PBE predicts that rhombohedral Ta2LiKO6 (R3, rhombohedral) has a volume of 12.9 Å³ per atom. r2SCAN gives cubic InY3N4 (Pm-3m, cubic) a volume of 14.3 Å³ per atom. PBEsol gives orthorhombic Sn2NiPd (Pmn2_1, orthorhombic) a volume of 17.7 Å³ per atom. r2SCAN predicts that triclinic Ge2SnSiO8 (P1, triclinic) has a volume of 15.5 Å³ per atom. EAM (force field) predicts that FeCo3PdNi3 (P-4m2) has a volume of 11.7 Å³ per atom. PBE+D3(BJ) predicts that cubic Li (Im-3m, cubic) has a volume of 19.0 Å³ per atom. In experiments on Li (Im-3m), the volume is 21.05 Å³/atom (20 K, diffraction). PET-OMat-S (machine-learned potential) gives cubic Zn4Li4As3P (P-43m, cubic) a volume of 17.2 Å³ per atom. r2SCAN gives CuSn4 (Ccce) a volume of 24.0 Å³ per atom. PET-OMAD-S+D3(BJ) (machine-learned potential) predicts that orthorhombic Al2PSb (Pmn2_1, orthorhombic) has a volume of 23.6 Å³ per atom. PBE predicts that orthorhombic Sn2Au2CuAg (Immm, orthorhombic) has a volume of 19.9 Å³ per atom. PBE predicts that Sc2AlN3 (Immm) has a volume of 10.6 Å³ per atom. PBEsol gives Zn4TeSe3 (P-43m) a volume of 23.7 Å³ per atom. SevenNet-l3i5 (machine-learned potential) predicts that monoclinic ZrHfO4 (P2_1/m, monoclinic) has a volume of 11.5 Å³ per atom. PBEsol predicts that tetragonal BPS4 (I-4, tetragonal) has a volume of 18.5 Å³ per atom. As measured, BPS4 (I222) has a volume of 22.15 Å³/atom (diffraction). LDA gives monoclinic Hg2GeSe4 (C2, monoclinic) a volume of 25.2 Å³ per atom. Experiment gives Hg2GeSe4 (I-4) a volume of 25.93 Å³/atom (diffraction). PET-OMAD-S (machine-learned potential) gives tetragonal GaAlIr2 (P4/mmm, tetragonal) a volume of 13.5 Å³ per atom. SevenNet-0 (machine-learned potential) predicts that chalcopyrite CdGeP2 (I-42d) has a volume of 23.2 Å³ per atom. Experimentally, it has a volume of 22.15 Å³/atom (diffraction). r²SCAN+D3(BJ) gives orthorhombic BiAgOCl2 (Cmcm, orthorhombic) a volume of 20.9 Å³ per atom. MACE-MPA-0 (machine-learned potential) predicts that cubic Al3GaN4 (P-43m, cubic) has a volume of 10.9 Å³ per atom. PBE+D3(BJ) gives InGa3P2Sb2 (Fmm2) a volume of 25.8 Å³ per atom. r²SCAN+D3(BJ) predicts that zinc-blende InAs (F-43m, cubic) has a volume of 28.1 Å³ per atom. When InAs (F-43m) is measured, the volume is 27.79 Å³/atom (diffraction). PBE gives TiVO4 (Cmmm) a volume of 10.4 Å³ per atom. PBE gives monoclinic NiMoSi4 (C2/m, monoclinic) a volume of 14.6 Å³ per atom. PBEsol gives Nb (Im-3m) a volume of 17.5 Å³ per atom. Experiment gives it a volume of 17.98 Å³/atom (diffraction). PBE predicts that rock-salt YP (Fm-3m, cubic) has a volume of 22.7 Å³ per atom. In experiments on it, the volume is 22.69 Å³/atom (diffraction). r²SCAN+D3(BJ) gives monoclinic Pt2HfSeS4Te (Cm, monoclinic) a volume of 21.9 Å³ per atom. LDA predicts that orthorhombic InSb (Pmmn, orthorhombic) has a volume of 26.4 Å³ per atom. In experiments on InSb (F-43m), the volume is 33.98 Å³/atom (diffraction). MEAM (force field) predicts that hexagonal Al3Mg (P6_3/mmc, hexagonal) has a volume of 18.2 Å³ per atom. PBE predicts that GeSiO4 (P321) has a volume of 17.2 Å³ per atom. MACE-MPA-0 (machine-learned potential) gives rhombohedral Al3ScO6 (R3, rhombohedral) a volume of 9.4 Å³ per atom. vdW-DF-cx predicts that monoclinic Al4Ni3 (C2/m, monoclinic) has a volume of 14.2 Å³ per atom. PBEsol gives rhombohedral Sb2MnFeO6 (R3, rhombohedral) (remark: not the ground state) a volume of 11.9 Å³ per atom.